DFT results

- AlBNP [No. 8], (010)-oriented surface, 4.6 Å thin film: DFT-PBE (remark: doubtful: it includes the strain energy of another functional's geometry) surface energy 0.87 J/m²
- HfMn2 [No. 194]: DFT-r2SCAN (remark: doubtful: it includes the strain energy of another functional's geometry) energy of formation 0.03 eV per atom [lab value: formation enthalpy -61 kJ/mol (give or take 0.021, by direct synthesis calorimetry)]
- orthorhombic MgGeN2, (100)-oriented surface, 11.0 Å thin film: PBE+D3 (remark: doubtful: it includes the strain energy of another functional's geometry) surface energy 1.99 J/m²
- RuIrBr6 [No. 162], S dopant on a Br site, 1 of 18 replaced: DFT-PBEsol density of states within about 0.4 eV of the Fermi level 0.498 states/eV per atom
- Nowotny–Juza LiZnAs: PET-OMAD-S+D3(BJ) (machine-learned potential) volume 16.1 Å³ per atom
- fcc Ag, (111)-oriented surface, 7.0 Å thin film: SCC-DFTB (tight binding) surface energy 1.09 J/m² [lab value: Ag (Fm-3m): mean surface energy 1.1 J/m² (solid-vapour, at the melting point)]
- Nb3Au [Pm-3n], Pt substituting for Au, 1 in 8: DFT-PBEsol substitution energy -1.18 eV
- Cs2Se3 [Cmc21]: DFT-PBE (remark: doubtful) mean electronic relative permittivity 4.763, long-wavelength refractive index (mean over directions) 2.182